First-principles data

compound, space group, system, functional, remark, result, experiment
cubic FeInLa₃, Pm3̄m, -, HSE06, -, calculated band gap 0.00 eV, -
hexagonal MoTe₄Ti, P6̄m2, -, LDA, -, density of states within about 0.2 eV of the Fermi level 0.364 states/eV per atom, -
CeFe2Al3, P6/mmm, -, SevenNet-0 (machine-learned potential), not the ground state, elastic constant C44 66.87 GPa; Poisson's ratio (Hill average) 0.302; longitudinal speed of sound in a polycrystal 5.329 km/s; transverse speed of sound in a polycrystal 2.836 km/s; elastic Debye temperature 371.9 K, -
tetragonal potassium metaniobate, -, (110) in-plane biaxial strain of +1%, r2SCAN, -, volume 13.2 Å³ per atom, unstrained KNbO3 (P4mm): volume = 12.98 Å³/atom (diffraction)